Simulation summary

| compound | symmetry | case | functional | remark | result | expt. |
|---|---|---|---|---|---|---|
| BaGeF | #166 | - | SevenNet-0 (machine-learned potential) | - | volume per atom 25 Å³/atom | - |
| LiTiPdAl intermetallic | #216 | - | vdW-DF-cx | - | wavenumber of the lowest-lying optical phonon at the Brillouin zone centre (negative if imaginary) 207.4 cm-1 | - |
| Cr2Ru5Ir intermetallic | #139 | - | PET-OMat-S (machine-learned potential) | not the ground state | formation energy from the elements 0.0 eV per atom | - |
| alpha-TiPd | - | -1.2% isotropic strain within the (100) plane | BEEF-vdW | - | volume per atom 16 Å³/atom | unstrained TiPd (Pm-3m): volume = 16.08 Å³/atom (diffraction) |
| SrGeAs2O8 | #12 | - | PBEsol+U | - | computed lowest direct band-gap energy E_dir 2.940 eV | - |
| TiAuZn2 intermetallic | #216 | in the unit cell of TiPdZn2 | vdW-DF | - | computed band gap 0.0 eV | - |
| Ga2SbTe4 | #87 | - | r²SCAN | - | formation energy from the elements -0.2 eV per atom | - |
| CrO2 (chromium oxide) | #205 | - | PBEsol | - | wavenumber of the lowest-lying optical phonon at the Brillouin zone centre (negative if imaginary) 205.8 cm-1 | - |
| ordered ZnS0.5Se0.5 | #115 | - | PBEsol | - | formation energy from the elements -0.7 eV per atom | - |
| V2ReCuAs2 (vanadium rhenium copper arsenide) | #74 | - | r²SCAN | - | density 9.557 g/cc; mean nearest-neighbour (NN) spacing 2.545 Å; a-axis length 5.295 Å; cell length b 5.324 Å; lattice parameter c 12.36 Å; average nearest-neighbor distance around Cu (CN = 9) 2.648 Å | - |
| full-Heusler LuPd2Sn | - | - | HSE06 | - | volume per atom 19 Å³/atom | volume = 18.34 Å³/atom (diffraction) |
| SnCdTe2 | P3m1 | - | PBE0-1/3 | - | computed band gap 1.4 eV | - |